DFT results

r²SCAN predicts that Zr3Ir2PtZn3 in P-62m, no. 189 has a volume of 17 Å³/atom. r²SCAN gives K3Cr(CN)6 in P21/c a volume of 19 Å³/atom. In the lab, K3Cr(CN)6 (P-1) shows a volume of 18.93 Å³/atom (diffraction). r²SCAN gives FeNi14Rh in Amm2, no. 38 a volume of 11 Å³/atom. r2SCAN+U gives Tl6NpCl12 in P-1, no. 2 a volume of 34 Å³/atom. r²SCAN gives Mn2VSe4 in C2/m, no. 12 a volume of 20 Å³/atom. r²SCAN predicts that Ba2MgGa3 in Cm, no. 8 has a volume of 28 Å³/atom. r2SCAN+rVV10 predicts that Sr4NCl5 in C2/m, no. 12 has a volume of 28 Å³/atom. r²SCAN predicts that Zr2Ni3 in Fdd2, no. 43 has a volume of 15 Å³/atom. r2SCAN+rVV10 predicts that Tl2GaAlS4 in I-4, no. 82 has a volume of 25 Å³/atom. r²SCAN gives K2CaAs2O7 in P21/c, no. 14 a volume of 16 Å³/atom. As measured, K2CaAs2O7 (P21/c) has a volume of 15.85 Å³/atom (diffraction). r²SCAN predicts that Mg3Pd7 in C2/m, no. 12 has a volume of 15 Å³/atom. r²SCAN predicts that Hf2MnSi2 in C2/m has a volume of 16 Å³/atom. r²SCAN predicts that cubic Pm2O3 has a volume of 17 Å³/atom. r²SCAN gives Fe4RuIr3 in I4/mmm, no. 139 a volume of 13 Å³/atom. r²SCAN predicts that Sc3ZnC2 in P63/mmc, no. 194 has a volume of 16 Å³/atom. r²SCAN gives ScHf3Rh4 in Pmmm, no. 47 a volume of 17 Å³/atom.